Simulation summary

PET-OMAD-S (machine-learned potential) gives Pb₂Ge₂PAs₃ (C2, No. 5) (remark: without LO-TO splitting) a top zone-centre optical mode of 355 cm⁻¹. r²SCAN+rVV10 gives PdNa₂O₂ (R3̄m, No. 166) (remark: doubtful: it includes the strain energy of another functional's geometry) a formation energy per atom of -0.8 eV atom⁻¹. HSE predicts that Ga₄NP₂As (Pmm2, No. 25) has a calculated min. direct gap of 0.947 eV. r²SCAN gives CoSrO₆Br (P312, No. 149) (on the lattice of SrCoO6I) a lowest optical-branch frequency at the BZ center (negative for an imaginary mode) of 115.3 cm⁻¹. r²SCAN predicts that CaC2N2Se2 (C2/c) (+2.4% uniaxial strain along [010]) has a lowest optical-branch frequency at the BZ center (negative for an imaginary mode) of 47.30 cm⁻¹. AM05 predicts that YCO (C2/m) has a calculated bandgap of 2.9 eV. PET-OMAD-S (machine-learned potential) gives ZnAuLa₂Si₂ (P6̄m2, No. 187) a formation energy per atom of -0.8 eV atom⁻¹. LDA gives SrGeV₂O₈ (C2/m, No. 12) a formation energy per atom of -2.7 eV atom⁻¹. HSE gives Cd₂K₂OSe₂ (C2/m, No. 12) (+3% biaxial strain in the (010) plane) a unit-cell parameter a of 13.55 Å, a b-axis length of 4.182 Å, a cell length c of 7.841 Å, a ρ of 4.176 g/cm³, a mean NN distance of 2.507 Å and a shortest O nearest-neighbour distance of 2.133 Å. r²SCAN gives Ni₂Co₄ScLaC₂ (I4/mmm, No. 139) an electronic DOS in a window of about ±0.4 eV centered on the Fermi energy of 0.634 states/eV per atom and a largest normal-mode wavenumber at the simulation cell's Brillouin-zone center of 652.8 cm⁻¹. r²SCAN+rVV10 predicts that AlB₂N₃ (Cm, No. 8) (+2% biaxial strain in the (001) plane) has a cell volume per atom of 9 A^3/atom. In the lab, FeGe2 (I4/mcm) shows an ordered moment of 1.2 μB (for Fe). LDA gives FeGe₂ (I4/mcm, No. 140) an electronic DOS in a window of about ±0.2 eV centered on the Fermi energy of 0.547 states/eV per atom, a spin polarisation near the Fermi level of -24.52 % and a maximum local spin moment of 1.179 Bohr magnetons. r²SCAN predicts that Zn₂CdMgO₄ (I4̄m2, No. 119) (+1% biaxial strain in the (001) plane) has a calculated bandgap of 1.0 eV. Hartree-Fock+SOC predicts that AlLiI₄ (I4̄, No. 82) (-0.5% biaxial strain in the (100) plane) has a cell volume per atom of 52 A^3/atom. LDA predicts that Sb2Se (P4/nmm) has an electronic DOS in a window of about ±0.2 eV centered on the Fermi energy of 0.456 states/eV per atom. HSE predicts that ZnAuAgSiTe₄ (I4̄, No. 82) has a cell volume per atom of 30 A^3/atom. Experiment gives PdIn (B2, Pm-3m) a band gap of 0 eV (a metal, no gap). LDA gives PdIn (P213) a calculated bandgap of 0.0 eV. HSE gives AuNbTi₂ (Fm3̄m, No. 225) an electronic DOS in a window of about ±0.2 eV centered on the Fermi energy of 0.381 states/eV per atom, a mean magnitude of the group velocity on the Fermi surface of 3.426 10⁵ m/s, a G_VRH of 60.08 GPa, a Hill-averaged Young's modulus of 160.4 GPa, an elastic constant C11 of 275.1 GPa and an elastic constant C12 of 105.0 GPa. r²SCAN gives Ba2CuN2 (I4/mmm) (on the lattice of Ca2CuN2) an electronic DOS in a window of about ±0.2 eV centered on the Fermi energy of 0.317 states/eV per atom, a Drude ħω_p (rms average over x, y and z) of 4.499 eV, a Drude plasma frequency for light polarized in the basal plane of 5.348 eV, an intraband plasma energy for polarisation parallel to the c axis of 1.875 eV, an orientationally averaged ρλ figure of merit of 15.67 10⁻¹⁶ Ω m² and a basal-plane ρλ of 11.44 10⁻¹⁶ Ω m². r²SCAN+SOC gives SnGaV₄C₂ (P6̄m2, No. 187) (on the lattice of V4GaGeC2) a calculated bandgap of 0.0 eV. SCAN predicts that PtBaTe (P6₃/mmc, No. 194) (remark: doubtful: it includes the strain energy of another functional's geometry) has a formation energy per atom of -1.3 eV atom⁻¹. HISS gives SnMo₃W₃Ge (R3, No. 146) a calculated bandgap of 0.0 eV. GGA-PBEsol gives Zr₂Cu₄Se₃S₃ (Cm, No. 8) (-4.5% biaxial strain in the (001) plane, other dimensions held) an E(ε) − E(0) of 41.63 meV per atom and an average in-plane normal stress (+ tensile, − compressive) of -8.412 GPa. PET-MAD-S 1.6 (machine-learned potential) predicts that Ca₂RbCsSb₂ (P4mm, No. 99) (remark: without LO-TO splitting) has a top zone-centre optical mode of 196 cm⁻¹. PET-OMat-S (machine-learned potential) gives Ba4AsBr2Cl3 (Imm2) a bulk modulus of 18 GPa. r²SCAN predicts that Fr₆Se₂IBr (P6̄m2, No. 187) has a formation energy per atom of -1.3 eV atom⁻¹. HSE predicts that AlV₂ (Cmcm, No. 63) (+3% biaxial strain in the (010) plane, other dimensions held) has a calculated bandgap of 0.0 eV. MACE-MPA-0 (machine-learned potential) gives Ag₃Ru₃Mo₂ (Amm2, No. 38) a bulk modulus of 153 GPa. HSE06+BSE predicts that CaO3 (Aea2) has a ground-state direct-exciton binding energy of 2.482 eV. HSE gives AlNi₂Mo (P4/mmm, No. 123) an elastic constant C13 of 173.8 GPa, an elastic constant C33 of 281.8 GPa, an elastic constant C44 of 149.0 GPa, a Poisson's ratio (Hill) of 0.301, a longitudinal sound speed in the polycrystalline material of 6.522 km s⁻¹ and a S-wave velocity of the polycrystalline material of 3.479 km s⁻¹. GGA-PBEsol predicts that InSnNi₂ (P4/mmm, No. 123) has an electronic DOS in a window of about ±0.2 eV centered on the Fermi energy of 0.325 states/eV per atom, a mean magnitude of the group velocity on the Fermi surface of 7.121 10⁵ m/s, a G_VRH of 33.76 GPa, a Hill-averaged Young's modulus of 93.28 GPa, an elastic constant C11 of 182.3 GPa and an elastic constant C12 of 96.66 GPa. r²SCAN gives AgAu₅ (P6̄2m, No. 189) (+1.5% shear strain between [0001] and [11-20]) a mean NN distance of 2.896 Å, a shortest Au nearest-neighbour distance of 2.896 Å and a largest Au–ligand distance in the first coordination shell of 2.957 Å.